| compound | symmetry | theory | remark | highest optical phonon frequency at Γ [cm-1] | measured |
|---|---|---|---|---|---|
| α-PbO2-type germania | Pbcn, no. 60 | r2SCAN | without LO-TO splitting | 820 | GeO2 (rutile-type, P42/mnm): highest zone-centre phonon 873 cm⁻¹ (300 K, micro-Raman spectroscopy) |
| chalcopyrite copper aluminum telluride | - | r2SCAN+rVV10 | without LO-TO splitting | 323 | - |
| SnGeTe2 | R-3m | r2SCAN+rVV10 | has imaginary modes; without LO-TO splitting | 144 | - |
| monoclinic NaGdCoWO6 | P21, no. 4 | r2SCAN+U | without LO-TO splitting | 852 | - |
| orthorhombic Sr3AlP3 (strontium aluminum phosphide) | Cmce, no. 64 | r2SCAN+rVV10 | without LO-TO splitting | 419 | - |
| orthorhombic SrCuScTeS2 | Cmcm, no. 63 | r2SCAN | without LO-TO splitting | 306 | - |
| BaBiBSe4 | P21/m | r2SCAN+rVV10 | has imaginary modes; without LO-TO splitting | 580 | - |
| monoclinic SrZr(AsO4)2 | C2/m, no. 12 | r2SCAN | has imaginary modes; without LO-TO splitting | 947 | - |
| CaMgTi2O6 | R3 | r2SCAN | without LO-TO splitting | 747 | - |
| tetragonal ScCoAl5 intermetallic | P4/mmm, no. 123 | r2SCAN | without LO-TO splitting | 393 | - |
| Hg(OH)F | P212121 | r2SCAN | without LO-TO splitting | 2815 | - |
| Y5Ta2O12 | C2/m | r2SCAN | has imaginary modes; without LO-TO splitting | 770 | - |